DFT results

Within LDA, a neutral Cr vacancy in WCrSe4 (space group P-6m2) (24-atom cell) (remark: doubtful: the moment doesn't fit the electron count, so bands are partly filled on this k-mesh) is found to have a total spin magnetic moment of the cell of 2.932 μB and a maximum local spin moment of 0.972 μB. Within PET-OMAD-S (machine-learned potential), beta-Ga2Se3 (space group Cc) is found to have an average volume per atom of 24.3 A^3/atom. Measurements on it find a volume of 24.56 Å³/atom (diffraction). Within r2SCAN, the (11-20) surface of trigonal HfTaNbC3 (hafnium tantalum niobium carbide) (space group P3m1) (6.4 Å film) (remark: doubtful: it includes the strain energy of another functional's geometry) is found to have a specific surface energy of 3.55 J/m². rhombohedral InCu3O2 (indium copper oxide) (space group R-3m) was studied in r2SCAN, where its enthalpy of formation equals -0.51 eV atom⁻¹.